Computed values

Compound	Symmetry	Case	Theory	E_form [eV per atom]	expt.
Ba2TaMoO6	Fm-3m	-	r²SCANh	-3.02	-
Cs2Mn7As4Te2	Cmm2	-	r²SCAN+rVV10	-0.65	-
monoclinic KAgV2O6	C2/c	-	r²SCAN+U	-2.10	-
tetragonal LaGa2Sn2	P4/nmm	-	DFT (PBE)	-0.27	-
TiO(OH)	Pmn21	-	r²SCAN+U	-2.39	-
CuAu-ordered GaAlAs2	P-4m2	-	DFT (r2SCAN)	-0.54	-
RhP2	Pnnm	-	DFT (r2SCAN)	-0.68	-
BaZr(BO3)2	R-3	-	r²SCAN+rVV10	-3.22	-
Rh2HfSn	Fm-3m	-	DFT (PBE)	-0.74	-
Cd(NH2)I	Pmm2	-	optB86b-vdW	-0.35	-
cubic Co3Be2Si	Fd-3m	-	DFT (r2SCAN)	-0.04	-
OsO2	Pa-3	-	DFT (r2SCAN)	-0.97	OsO2 (P42/mnm): formation enthalpy -294.7 kJ/mol, or -1.018 eV/atom (298 K, Kubaschewski thermochemical tables)
tetragonal Ti2Fe4GaAs	P4/mmm	-	DFT (r2SCAN)	-0.25	-
orthorhombic ordered Na0.25Li0.75N	Pmmm	nonmagnetic calculation	DFT (r2SCAN)	-0.28	-
hexagonal Fe3O3(BO3)	P63/m	-	hybrid DFT (HSE06)	-1.93	-
monoclinic LiFe2F6	C2	-	r²SCAN+U	-2.73	-